Crystal; Symmetry; Case; Functional; Result; observed
O1 P1 Sc1 Zn1; R-3m, rhombohedral; -; SCAN+rVV10; theoretical smallest direct gap 1.170 eV; -
Ti3Si4C7; R3m; +2% biaxial strain in the (10-10) plane, other dimensions held; HSE06; "theoretical smallest direct gap 1.966 eV; strain energy E_s 13.79 meV per atom; direction-averaged in-plane stress σ_ip (positive for tension) 9.306 GPa"; -
LiIn2AlCl6; Fm-3m; -; PBEsol; theoretical smallest direct gap 3.155 eV; -
silver gallium telluride (AgGaTe₂); I-42d, tetragonal; -2.25% axial strain along [110] at fixed cross-section; DD-RSH-CAM; theoretical smallest direct gap 1.441 eV; unstrained AgGaTe2 (chalcopyrite, I-42d): band gap = 1.32 eV (300 K)
Hf2 O8 Si1 Zr1; I-42m, tetragonal; in the unit cell of Hf₂ZrGeO₈; HISS; theoretical smallest direct gap 6.739 eV; -
MgSc2HfN4; P2/m; +3% uniaxial strain along [100], other dimensions held; HSE06; theoretical smallest direct gap 0.703 eV; -
barium zirconium nitride (BaZrN₂); P4/nmm, tetragonal; -; HSE06; theoretical smallest direct gap 2.073 eV; smallest direct gap = 1.99 eV (298 K, diffuse reflectance)
CaAg2S4; I41/a; -; HSE06; theoretical smallest direct gap 0.329 eV; -